Computed values

La4PAsSb2 (space group P2/m), -1% uniaxial deformation along [001]; HISS+SOC; density of states N(E) averaged over approximately EF ± 0.2 eV: 0.049 states/eV per atom; energy relative to the unstrained structure: 0.882 meV/atom; σ (uniaxial, tension positive): -0.896 GPa
CoZn3 (space group I4/mmm), on the lattice of CoPt3; PET-OMat-S (machine-learned potential); lowest optical-branch frequency at the BZ center (negative for an imaginary mode): 93.71 cm-1
scheelite-type ScVO4 (space group I41/a), -1.5% biaxial strain in the (001) plane; MS-B86bl; atomic volume: 10.6 Å^3/atom [expt.: unstrained ScVO4 (I41/amd): volume = 11.79 Å³/atom (296 K, diffraction)]
Cu, +2% uniaxial deformation along [110]; r²SCAN; ρ(300 K): 1.7 μΩ cm [expt.: unstrained Cu (Fm-3m): resistivity = 1.72 μΩ cm (OFHC copper)]
coesite (SiO2) (space group C2/c); PET-OMAD-S (machine-learned potential); atomic volume: 11.6 Å^3/atom [expt.: volume = 11.39 Å³/atom (diffraction)]
SrZn2P2 (space group P-3m1), P = 6 GPa; PBEsol; a: 3.958 Å; unit-cell edge length c: 6.833 Å; ρ_calc: 5.021 g/cm³; nearest-neighbor distance averaged over all atoms: 2.494 Å; shortest Zn nearest-neighbour distance: 2.382 Å; longest Zn–X distance (X = first-shell neighbor): 2.454 Å [expt.: SrZn2P2 (P-3m1) at ambient pressure: a = 4.1 Å (powder, Guinier X-ray diffraction)]
NaMgSb (space group P4/nmm); PET-OMat-S (machine-learned potential); atomic volume: 28.0 Å^3/atom [expt.: volume = 27.57 Å³/atom (diffraction)]
TiIr (space group Pmma); PBEsol; lowest optical-branch frequency at the BZ center (negative for an imaginary mode): 47.34 cm-1